{"formula": "HgZnS₂", "sg": "P6₃mc", "case": "uniaxial strain ε = +2.4% along [11-20]", "xc": "Stillinger-Weber (force field)", "remark": "without LO-TO splitting", "maximum zone-center phonon frequency (no LO-TO splitting) [cm⁻¹]": 448}
{"formula": "Ru8GeSi7", "sg": "R3", "xc": "MACE-MPA-0 (machine-learned potential)", "remark": "without LO-TO splitting", "maximum zone-center phonon frequency (no LO-TO splitting) [cm⁻¹]": 428}
{"formula": "Ge₂SeTe", "sg": "P4/mmm", "xc": "AM05", "remark": "without LO-TO splitting", "maximum zone-center phonon frequency (no LO-TO splitting) [cm⁻¹]": 96}
{"formula": "ZrSe2", "sg": "P42/nmc", "xc": "r²SCAN", "remark": "without LO-TO splitting", "maximum zone-center phonon frequency (no LO-TO splitting) [cm⁻¹]": 237}
{"formula": "PbTiO₃", "sg": "P4mm", "case": "+1.2% biaxial strain parallel to (001)", "measured": "unstrained PbTiO3 (tetragonal, P4mm): highest zone-centre phonon = 794 cm⁻¹ (single crystal, A1(LO3) mode, Raman)", "xc": "DFT-LDA", "remark": "without LO-TO splitting", "maximum zone-center phonon frequency (no LO-TO splitting) [cm⁻¹]": 597}
{"formula": "hexagonal-diamond Ge", "sg": "P63/mmc", "case": "at 1.5 GPa", "measured": "Ge (4-layer polytype, P63/mmc) at ambient pressure: highest zone-centre phonon = 299 cm⁻¹ (powder, Raman)", "xc": "GGA-PBEsol", "remark": "without LO-TO splitting", "maximum zone-center phonon frequency (no LO-TO splitting) [cm⁻¹]": 297}
{"formula": "In4AlSb2As3", "sg": "R3m", "xc": "PET-OMAD-S (machine-learned potential)", "remark": "without LO-TO splitting", "maximum zone-center phonon frequency (no LO-TO splitting) [cm⁻¹]": 343}
{"formula": "B1 AgCl", "measured": "highest zone-centre phonon = 105 cm⁻¹ (290 K, far-infrared reflection)", "xc": "r2SCAN+D3(BJ)", "remark": "without LO-TO splitting", "maximum zone-center phonon frequency (no LO-TO splitting) [cm⁻¹]": 129}
{"formula": "rock-salt MgTe", "measured": "MgTe (phase not stated): zone-centre TO phonon = 235 cm⁻¹ (300 K, Raman spectroscopy)", "xc": "GGA-PBEsol", "remark": "without LO-TO splitting", "maximum zone-center phonon frequency (no LO-TO splitting) [cm⁻¹]": 158}
{"formula": "B2Te5", "sg": "I4/m", "xc": "PET-OMAD-S (machine-learned potential)", "remark": "without LO-TO splitting", "maximum zone-center phonon frequency (no LO-TO splitting) [cm⁻¹]": 629}
{"formula": "half-Heusler LuNiBi", "sg": "F-43m", "case": "on the lattice of MgNiBi", "xc": "GGA-PBE", "remark": "without LO-TO splitting", "maximum zone-center phonon frequency (no LO-TO splitting) [cm⁻¹]": 194}
{"formula": "Cu₂TeSe", "sg": "P-6m2", "case": "-1% biaxial strain parallel to (0001)", "xc": "MACE-MPA-0 (machine-learned potential)", "remark": "doubtful: it relaxed to a cell whose proportions differ from the given one's by over 8%; without LO-TO splitting", "maximum zone-center phonon frequency (no LO-TO splitting) [cm⁻¹]": 138}
{"formula": "SnCdSeTe", "sg": "P4/mmm", "xc": "PET-OMAD-S (machine-learned potential)", "remark": "without LO-TO splitting", "maximum zone-center phonon frequency (no LO-TO splitting) [cm⁻¹]": 146}
{"formula": "Zr₂VPd₃Si₃", "sg": "Amm2", "xc": "PET-OMat-S (machine-learned potential)", "remark": "without LO-TO splitting", "maximum zone-center phonon frequency (no LO-TO splitting) [cm⁻¹]": 369}
{"formula": "Y₂InGaO₆", "sg": "R3", "xc": "MACE-MPA-0 (machine-learned potential)", "remark": "without LO-TO splitting", "maximum zone-center phonon frequency (no LO-TO splitting) [cm⁻¹]": 584}
{"formula": "Al₂PSb", "sg": "P3m1", "case": "at the lattice parameters of Al₂AsSb", "xc": "r²SCAN", "remark": "without LO-TO splitting", "maximum zone-center phonon frequency (no LO-TO splitting) [cm⁻¹]": 388}
{"formula": "pyrite-type MgTe₂", "sg": "Pa-3", "case": "+1.5% biaxial strain parallel to (111)", "xc": "GGA-PBE", "remark": "without LO-TO splitting", "maximum zone-center phonon frequency (no LO-TO splitting) [cm⁻¹]": 205}
{"formula": "Pb2SeTe", "sg": "P4mm", "case": "+1% uniaxial strain along [001]", "xc": "MACE-MPA-0 (machine-learned potential)", "remark": "without LO-TO splitting", "maximum zone-center phonon frequency (no LO-TO splitting) [cm⁻¹]": 101}
{"formula": "Ca₂ZnN₂", "sg": "I4/mmm", "case": "uniaxial strain ε = -1.2% along [110]", "xc": "GGA-PBE", "remark": "without LO-TO splitting", "maximum zone-center phonon frequency (no LO-TO splitting) [cm⁻¹]": 655}
{"formula": "hexagonal La₂O₂S", "case": "+2.4% biaxial strain parallel to (11-20)", "xc": "PET-OMat-S (machine-learned potential)", "remark": "without LO-TO splitting", "maximum zone-center phonon frequency (no LO-TO splitting) [cm⁻¹]": 380}
{"formula": "Hg2STe", "sg": "R3m", "xc": "GGA-PBEsol", "remark": "without LO-TO splitting", "maximum zone-center phonon frequency (no LO-TO splitting) [cm⁻¹]": 239}
{"formula": "ZrSiS", "sg": "P4/nmm", "measured": "highest zone-centre phonon = 347 cm⁻¹ (tetragonal PbFCl-type, single crystal, 300 K, Raman spectroscopy)", "xc": "r²SCAN", "remark": "without LO-TO splitting", "maximum zone-center phonon frequency (no LO-TO splitting) [cm⁻¹]": 352}
{"formula": "InGaAlP₃", "sg": "Cm", "case": "external pressure of 2 GPa", "xc": "GGA-PBE", "remark": "without LO-TO splitting", "maximum zone-center phonon frequency (no LO-TO splitting) [cm⁻¹]": 428}
{"formula": "zinc-blende SnGe", "xc": "PET-MAD-S 1.6 (machine-learned potential)", "remark": "without LO-TO splitting", "maximum zone-center phonon frequency (no LO-TO splitting) [cm⁻¹]": 227}